Simulation summary

formula, space group, theory, remark, enthalpy of formation [eV/atom], observed
strontium indium lead chloride SrIn2PbCl6, "R3, #146", r²SCAN, -, -1.6, -
Ti-Ni compound Ti2Ni, "I4/mmm, #139", HSE, -, -0.3, "Ti2Ni (Fd-3m): formation enthalpy -75.9 kJ/mol, or -0.2622 eV/atom (solution calorimetry in liquid Al)"
Mo-Cu compound Mo3Cu, "Pm-3n, #223", GGA-PBEsol, -, 0.1, -
zirconium nitride Zr3N2, "R-3m, #166", GGA-PBEsol, -, -1.6, -
Ti-Ru-Pt-Al compound TiRuPtAl, "F-43m, #216", r²SCAN, -, -0.9, -
KCa2InBr6, R3, HSE, -, -1.9, -
CsAlC2S3O3, "P1, #1", DFT-LDA, doubtful: it includes the strain energy of another functional's geometry, -1.2, -
Zr-Ti-Zn compound Zr2TiZn, "P4/mmm, #123", PET-MAD-S 1.6 (machine-learned potential), doubtful: it relaxed to a cell whose proportions differ from the given one's by over 8%, -0.1, -
In2Ga2PNAs2, "Pm, #6", MS2, doubtful: it includes the strain energy of another functional's geometry, -0.2, -
Al-Nb-Mo compound Al4Nb7Mo, "I4/mmm, #139", HSE, -, -0.2, -
Ag2CuSiSSe3, Cm, PET-OMat-S (machine-learned potential), -, -0.3, -
calcium gold bismuth arsenide Ca4Au4Bi3As, "Imm2, #44", HSE, -, -0.7, -
Mo3GeSi2, "P4/mmm, #123", r²SCAN, -, 0.0, -
lithium hexafluorophosphate (LiPF6), "Fm-3m, #225", r²SCAN, -, -2.9, LiPF6 (R-3): formation enthalpy -2296 kJ/mol (298.15 K)
Ga4PBi2Sb, "R3m, #160", DFT-LDA, -, -0.1, -
Cd3Se2Te, "P3m1, #156", GGA-PBEsol, -, -0.5, -